Simulation summary

Within DFT-PBEsol, ScInN₂ [R3̄m, rhombohedral] (under biaxial strain of +3% in the (101̄0) plane) (remark: without LO-TO splitting) is found to have an ω_max(Γ) of 557 cm^-1.
Within MACE-MPA-0 (machine-learned potential), Hf₄Al₃C₆ [P6₃/mmc, hexagonal] (remark: without LO-TO splitting) is found to have an ω_max(Γ) of 774 cm^-1.
Within PET-OMAD-S (machine-learned potential), NbAl2 [I4/mmm] (at 9 GPa) (remark: without LO-TO splitting) is found to have an ω_max(Γ) of 352 cm^-1.
Within SevenNet-l3i5+D3(BJ) (machine-learned potential), wurtzite AlAs [P63mc] (-3% biaxial strain in the (10-10) plane) (remark: without LO-TO splitting) is found to have an ω_max(Γ) of 379 cm^-1. Experimentally, unstrained AlAs (zinc blende, F-43m) has a highest zone-centre phonon of 363 cm⁻¹ (Raman).
Within DFT-r2SCAN, Ga2PAs [P-4m2] (+1% biaxial strain in the (100) plane) (remark: without LO-TO splitting) is found to have an ω_max(Γ) of 361 cm^-1.
Within PET-OMat-S (machine-learned potential), Ti2PtNiSi4 [Pm] (remark: without LO-TO splitting) is found to have an ω_max(Γ) of 384 cm^-1.
Within EAM (force field), α-Zr (remark: without LO-TO splitting) is found to have an ω_max(Γ) of 200 cm^-1.
Within DFT-PBEsol, Cu4NH [P-43m] (on the lattice of Cu4NF) (remark: without LO-TO splitting) is found to have an ω_max(Γ) of 838 cm^-1.